Calculated properties

We ran DFT-PBEsol on S_Cl in Bi₂TmO₄Cl [P4/mmm, #123] (1 in 4) and found that its density of states within about 0.4 eV of the Fermi energy is 0.755 states/eV per atom, its DOS spin polarization near EF is -83.30 %, its net spin magnetization integrated over the cell is 8.961 μ_B and its maximum site-projected spin moment is 1.874 μ_B.
When Cd_Sn in Sn₄Pt₃U₃ [I4̄3d, #220] (1 in 16) is calculated with DFT-PBEsol (remark: not the ground state), the ΔE_sub is 1.1 eV.
We ran DFT-HSE06 on a (311)-oriented surface of blue gold (In₂Au) (7.9 Å film) and found that its calculated band gap is 0.0 eV. Experiment gives bulk In2Au (Fm-3m) a band gap of 0 eV (a metal, no gap).
We ran LDA+U on CdNiF4 [Cmmm] and found that its net magnetization is 0.3 Bohr magnetons per atom.
When MoWC(100) surface [Pca2₁, #29] (9.0 Å film) is calculated with DFT-PBEsol, the surface formation energy is 3.4 J/m^2.
When Se_Bi (site 2 of 2) in BiBaO₃ [R3, #146] (1 in 8) is calculated with DFT-HSE06, the calculated widest gap in the density of states around EF is 1.333 eV and the maximum site-projected spin moment is 0.146 μ_B.
When Zn_In[0] in InZnRhZr [F4̄3m, #216] (32-atom cell, from the pure elements) is calculated with MS-B86bl (remark: doubtful: it includes the strain energy of another functional's geometry), the energy of formation is 0.3 eV.
When Rb_Cs in FeCsF₄ [Pbcm, #57] (1 in 4) is calculated with DFT-PBEsol (remark: not the ground state), the length of lattice vector a is 6.394 Å, the lattice constant b is 7.774 Å, the c is 7.826 Å, the average distance from the dopant site to its 11 nearest neighbors is 3.143 Å and the lattice volume change on a per-atom basis is -2.005 %.
When MoAs₂ [C2/m, #12] is calculated with DFT-PBEsol, the volume is 17 Å³/atom. Measurements on MoAs2 (C2) find a volume of 16.77 Å³/atom (diffraction).
When the (001) surface of InGaTe3 [P21/c] (22.1 Å film) is calculated with DFT (LDA), the electron affinity χ is 4.5 eV.
We ran DFT-r2SCAN on V_Sr[0] (6-fold site) in NiSr₄O₆ [R3̄c, #167] (44-atom cell) and found that its mean outward relaxation of the nearest neighbours around the defect is 0.011 Å and its largest displacement magnitude among host-lattice atoms is 0.131 Å.
We ran PET-OMat-S (machine-learned potential) on Cu₄Pt₃ [I4/mmm, #139] and found that its lowest ω_opt(Γ) (< 0 if imaginary) is 57.67 1/cm.
We ran HSE12 on V_Al[0] (next to 12 Al) in Al₇Ni [Fm3̄m, #225] (64-atom cell) (remark: doubtful) and found that its density of states within about 0.4 eV of the Fermi energy is 0.357 states/eV per atom.
We ran vdW-DF2 on half-Heusler RhMnSb(110) surface (4.2 Å film) (remark: doubtful: it includes the strain energy of another functional's geometry) and found that its surface formation energy is 0.9 J/m^2.
When a 2D sheet of CuNiS₄ [C2/c, #15] (2 layers) is calculated with TM (remark: doubtful: the average over energy may be far from the value at the Fermi level itself, and can even change the other way), the density of states within about 0.2 eV of the Fermi energy is 0.610 states/eV per atom.
We ran r²SCAN+SOC on Zr₂BN(001) surface [Cmcm, #63] (8.0 Å film) and found that its density of states within about 0.2 eV of the Fermi energy is 0.554 states/eV per atom.
We ran DFT-r2SCAN on NbHf₃N₄ [C2/c, #15] and found that its length of lattice vector a is 6.418 Å, its lattice constant b is 12.59 Å, its c is 5.498 Å, its density is 12.53 g cm⁻³, its nearest-neighbor distance averaged over all atoms is 2.223 Å and its ∠(a, c) of the conventional cell is 125.3 degrees.
When Hf_Nb (next to 1 As and 5 P) in ordered NbAs₀.₅P₀.₅ [Pc, #7] (1 in 16) is calculated with DFT-PBEsol (remark: doubtful), the ΔE_sub is -0.1 eV.
We ran OFR2 on IrSr₂Ge [Amm2, #38] and found that its density of states within about 0.4 eV of the Fermi energy is 0.587 states/eV per atom.
When AlGa₇N₅As₃ [Cm, #8] is calculated with DFT (LDA), the density of states within about 0.4 eV of the Fermi energy is 0.097 states/eV per atom.
We ran DFT-HSE06 on RhLaSi(001) surface [P2₁3, #198] (9.5 Å film) and found that its calculated band gap is 0.0 eV. As measured, bulk RhLaSi (cubic, P213) has a band gap of 0 eV (a metal, no gap).
When NiCu₃TeSe₃ [R3m, #160] is calculated with AM05, the formation energy per atom is 0.0 eV per atom.
When ZnPb₃STe₃(110) surface [Amm2, #38] (10.3 Å film) is calculated with HSEsol, the electron affinity χ is 3.5 eV.
We ran SCAN on ordered Cu₄Sn₀.₅Ge₀.₅ [P422, #89] and found that its density of states within about 0.4 eV of the Fermi energy is 0.281 states/eV per atom.
When Al₄Cu₂Ti₃(010) surface [C2/m, #12] (8.5 Å film) is calculated with BEEF-vdW, the density of states within about 0.2 eV of the Fermi energy is 0.820 states/eV per atom.
When Se_Sn[0] (site 1 of 4) in Sn₄ZrS₂Se₈ [P3m1, #156] (45-atom cell, from the pure elements) is calculated with rVV10, the energy of formation is 1.6 eV.
When GdSI [Pmmn, #59] is calculated with HSEsol, the net magnetization is 2.3 Bohr magnetons per atom.
We ran DFT-HSE06 on AuGa [Pnma] (remark: doubtful: it includes the strain energy of another functional's geometry) and found that its formation energy per atom is -0.2 eV per atom.
When V₅Se₄ [I4/m, #87] is calculated with DFT-HSE06, the density of states within about 0.2 eV of the Fermi energy is 0.463 states/eV per atom.
We ran r²SCAN+D3(BJ)-ATM on ZrS₂I₂ [P1̄, #2] and found that its me* is 2.00 mₑ.
When P substituting for Te in ScTeSe [Cmcm] (25% P) is calculated with DFT-r2SCAN, the density of states within about 0.4 eV of the Fermi energy is 0.182 states/eV per atom.
We ran DFT-PBEsol on the (11-20) surface of Sc4Cu2ZnAl [R-3m] (11.6 Å film) and found that its WF is 3.8 eV.